| crystal | symmetry | system | functional | result | experiment |
|---|---|---|---|---|---|
| InSnTe2 | No. 123 | -0.5% biaxial strain in the (001) plane | LDA | cell volume per atom 29.4 Å3/atom | - |
| InGaN2 | No. 156 | +2% biaxial strain in the (0001) plane, other dimensions held | HSE06@PBE | computed smallest direct gap 1.195 eV | In0.5Ga0.5N (alloy, wurtzite, P63mc): band gap 1.75 eV (film, 295 K, optical absorption) |